First-principles data

crystal, symmetry, theory, result, lab value
Nb2VMn3, No. 123, hybrid DFT (HSE06), c33 499.8 GPa; c44 102.5 GPa; Poisson's ratio (Voigt–Reuss–Hill average) 0.269; polycrystalline longitudinal sound velocity 7.070 km s⁻¹; transverse sound velocity vt of the polycrystalline aggregate 3.974 km s⁻¹; Debye temperature (elastic) 556.1 K, -
ZnAlBTe4, No. 82, DFT (PBEsol), c33 58.58 GPa; c44 33.68 GPa; Poisson's ratio (Voigt–Reuss–Hill average) 0.281; polycrystalline longitudinal sound velocity 3.624 km s⁻¹; transverse sound velocity vt of the polycrystalline aggregate 1.999 km s⁻¹; Debye temperature (elastic) 219.7 K, -
BaCaZn2Al2, No. 164, hybrid DFT (HSE06), c33 74.33 GPa; c44 23.44 GPa; Poisson's ratio (Voigt–Reuss–Hill average) 0.194; polycrystalline longitudinal sound velocity 4.640 km s⁻¹; transverse sound velocity vt of the polycrystalline aggregate 2.859 km s⁻¹; Debye temperature (elastic) 318.6 K, -
scheelite-type BaMoO4, No. 88, DFT (r2SCAN), c33 86.84 GPa; c44 28.73 GPa; Poisson's ratio (Voigt–Reuss–Hill average) 0.322; polycrystalline longitudinal sound velocity 4.476 km s⁻¹; transverse sound velocity vt of the polycrystalline aggregate 2.294 km s⁻¹; Debye temperature (elastic) 299.0 K, "Debye temperature 295 K (calorimetric, relaxation calorimetry at very low temperatures)"
CaCdGe, No. 129, DFT (PBEsol), c33 100.4 GPa; c44 30.96 GPa; Poisson's ratio (Voigt–Reuss–Hill average) 0.248; polycrystalline longitudinal sound velocity 4.243 km s⁻¹; transverse sound velocity vt of the polycrystalline aggregate 2.456 km s⁻¹; Debye temperature (elastic) 285.3 K, -
BaBiSbO6, P312, DFT (PBEsol), c33 90.36 GPa; c44 31.61 GPa; Poisson's ratio (Voigt–Reuss–Hill average) 0.314; polycrystalline longitudinal sound velocity 4.543 km s⁻¹; transverse sound velocity vt of the polycrystalline aggregate 2.367 km s⁻¹; Debye temperature (elastic) 309.6 K, -
V4ZnC2Sb, No. 187, DFT (PBEsol), c33 243.1 GPa; c44 92.80 GPa; Poisson's ratio (Voigt–Reuss–Hill average) 0.283; polycrystalline longitudinal sound velocity 6.325 km s⁻¹; transverse sound velocity vt of the polycrystalline aggregate 3.481 km s⁻¹; Debye temperature (elastic) 498.6 K, -
ordered Ir2Ge0.5Si0.5, No. 123, DFT (PBEsol), c33 406.5 GPa; c44 36.19 GPa; Poisson's ratio (Voigt–Reuss–Hill average) 0.395; polycrystalline longitudinal sound velocity 4.620 km s⁻¹; transverse sound velocity vt of the polycrystalline aggregate 1.923 km s⁻¹; Debye temperature (elastic) 262.1 K, -
ordered BaS0.5Se0.5, No. 166, DFT (PBEsol), c33 65.64 GPa; c44 33.24 GPa; Poisson's ratio (Voigt–Reuss–Hill average) 0.264; polycrystalline longitudinal sound velocity 3.973 km s⁻¹; transverse sound velocity vt of the polycrystalline aggregate 2.250 km s⁻¹; Debye temperature (elastic) 231.4 K, -
AlNiP, No. 129, hybrid DFT (HSE06), c33 303.4 GPa; c44 80.84 GPa; Poisson's ratio (Voigt–Reuss–Hill average) 0.369; polycrystalline longitudinal sound velocity 6.396 km s⁻¹; transverse sound velocity vt of the polycrystalline aggregate 2.910 km s⁻¹; Debye temperature (elastic) 415.4 K, -
Zr2WN3, No. 164, DFT (PBEsol), c33 420.3 GPa; c44 215.8 GPa; ħω_p (directional average) 7.161 eV; free-carrier plasma energy in the ab plane 7.300 eV; Drude plasma energy ħω_p along the c axis 6.873 eV; ⟨ρλ⟩ (orientational average) 7.070 10⁻¹⁶ Ω m², -
HfTi4S4Se6, No. 156, HSE06+D3(BJ), c33 64.84 GPa; c44 23.05 GPa; Poisson's ratio (Voigt–Reuss–Hill average) 0.192, -